Na8N6O20 in R-3, No. 148 by HSE06 -> calculated band-gap energy 3.33 eV
AsP7 in R3, No. 146 by HSE06 -> calculated band-gap energy 1.39 eV
Co4K3As4 in I-43m, No. 217 by r²SCAN -> calculated band-gap energy 0.00 eV
Y2TeSe in R-3m by r²SCAN+rVV10 -> calculated band-gap energy 0.00 eV
Ga2PtO5 in C2/c, No. 15 by HSE06 -> calculated band-gap energy 3.14 eV
Si2CS2 in I-4m2, No. 119 by rev-vdW-DF2 -> calculated band-gap energy 0.61 eV
MoO(SO4) in P-1 by r²SCAN+U -> calculated band-gap energy 1.58 eV
Mo2O3 (dimolybdenum trioxide) in Pbcn, No. 60 by r²SCAN+U -> calculated band-gap energy 3.21 eV
W3LiO8 in P-1, No. 2 by HSE06 -> calculated band-gap energy 0.70 eV
NdGeTaO6 in P312, No. 149 by r²SCANh (remark: 4f levels left out) -> calculated band-gap energy 4.95 eV
Ca4CrV3O12 in R-3 by r²SCAN+U -> calculated band-gap energy 0.00 eV
Ta3BiS6 in P6322, No. 182 by HSE06 (remark: without spin-orbit coupling) -> calculated band-gap energy 0.16 eV
VTa3O8 in Cmmm, No. 65 by r²SCAN -> calculated band-gap energy 0.24 eV
NaCuO2 (sodium cuprate(III)) in C2/m, No. 12 by r²SCAN+rVV10 -> calculated band-gap energy 0.84 eV
ZrBiYPbO6 in P4bm, No. 100 by r²SCAN+rVV10 -> calculated band-gap energy 2.14 eV
Ca3WO6 (tricalcium tungstate) in R3, No. 146 by r²SCAN+U -> calculated band-gap energy 4.02 eV [experiment: Ca3WO6 (P21/c): band gap 3.6 eV (powder, diffuse reflectance)]
Dy2Si2O7 in P-1 by HSE06 (remark: 4f levels left out) -> calculated band-gap energy 6.47 eV
Zn4HgCu10Ge4SiTe20 in I-4, No. 82 by HSE06 -> calculated band-gap energy 0.79 eV
MgSn3Te4 in R3m by HSE06 -> calculated band-gap energy 1.05 eV
MoNbTiSb2Te5 in Cm, No. 8 by HSE06 -> calculated band-gap energy 0.99 eV
AlGaO3 in R-3, No. 148 by HSE06 -> calculated band-gap energy 6.04 eV [experiment: AlGaO3 (alloy, R-3c): band gap 6.45 eV (film, XPS energy-loss onset)]
Po5Te4I in C2/m, No. 12 by r²SCAN+rVV10 -> calculated band-gap energy 0.00 eV
W2Sn3O9 in P21/c, No. 14 by TASK -> calculated band-gap energy 3.34 eV
InBS2 in I4/mcm, No. 140 by HSE06+D3 -> calculated band-gap energy 1.03 eV